Calculated properties

When cubic Mg₄GaPb (Fd3̄m) is calculated with MACE-MPA-0 (machine-learned potential), the volume is 25 Å³ per atom.
When cubic SrVF₆ (Fm3̄m) is calculated with MS-B86bl, the volume is 20 Å³ per atom.
When hexagonal zinc selenide (ZnSe) (P6₃mc) (-0.8% uniaxial strain along [11-20]) is calculated with Stillinger-Weber (force field), the volume is 23 Å³ per atom. As measured, unstrained ZnSe (F-43m) has a volume of 22.76 Å³/atom (diffraction).
When monoclinic ZrSnS₂Se₂ (C2/m) is calculated with vdW-DF3-opt2, the volume is 24 Å³ per atom.
We ran DFT-LDA on cubic platinum pernitride (PtN₂) (Pa3̄) (+0.8% biaxial strain in the (001) plane) and found that its volume is 9 Å³ per atom.
When orthorhombic Fe₄Si₃Ge₃ (C222) (-1.5% uniaxial strain along [001]) is calculated with CHGNet 0.3.0+D3(BJ) (machine-learned potential), the volume is 12 Å³ per atom.
When trigonal In₃AlGa₂P₃Sb₃ (P31m) (P31m order with 33% unlike pairs) is calculated with N12, the volume is 27 Å³ per atom.
When tetragonal Ta₄Re (I4/m) (at 10 GPa) is calculated with PET-OMAD-S (machine-learned potential), the volume is 16 Å³ per atom.
When monoclinic Cu₄ZnHgSn₂Se₆Te₂ (Cm) (-3% uniaxial strain along [010]) is calculated with optPBE-vdW, the volume is 26 Å³ per atom.
When rhombohedral Tl₄SeS (R3̄m) is calculated with MACE-MPA-0 (machine-learned potential), the volume is 35 Å³ per atom.
When orthorhombic Fe₃Ir₃Co₈ (Cmmm) (+3% uniaxial strain along [010]) is calculated with r²SCAN, the volume is 12 Å³ per atom.
We ran rVV10 on C10H4O2S4 (P-1) and found that its volume is 13 Å³ per atom. As measured, it has a volume of 12.97 Å³/atom (173 K, diffraction).
When IrTe6Br3 (R-3c) is calculated with rev-vdW-DF2, the volume is 31 Å³ per atom.
We ran r²SCAN on rhombohedral RbKSrCr₂O₈ (R3m) (+3% biaxial strain in the (0001) plane) and found that its volume is 16 Å³ per atom.
When trigonal AuScSe₂ (P3m1) is calculated with GGA-PBEsol, the volume is 23 Å³ per atom.
We ran PET-OMat-S (machine-learned potential) on tetragonal Hf₂FeIr₂NiAl₂ (P4̄m2) and found that its volume is 15 Å³ per atom.
We ran r²SCAN on Sc3Y2Ga2N7 (R3m) (at 12 GPa) and found that its volume is 11 Å³ per atom.
We ran r²SCAN on rhombohedral Sc₄InY₂N₇ (R3̄m) (at 4.5 GPa) and found that its volume is 12 Å³ per atom.
When rhombohedral Pd₃Cu₂In₂ (R3̄m) (-1% biaxial strain in the (0001) plane) is calculated with r²SCAN, the volume is 16 Å³ per atom.
When monoclinic LiScHfCoCu₂Al₃ (Pm) is calculated with GGA-PBEsol, the volume is 15 Å³ per atom.
We ran r2SCAN+D3(BJ) on LiAg2PCl6 (R3) (-3% biaxial strain in the (0001) plane) and found that its volume is 30 Å³ per atom.
When rhombohedral Ga₅NAs₃P (R3m) is calculated with BEEF-vdW, the volume is 21 Å³ per atom.
We ran EAM (force field) on monoclinic FePtNi₄ (C2/m) and found that its volume is 11 Å³ per atom.
When rhombohedral Sb₃Ga₄P₆As (R3m) is calculated with GGA-PBEsol, the volume is 24 Å³ per atom.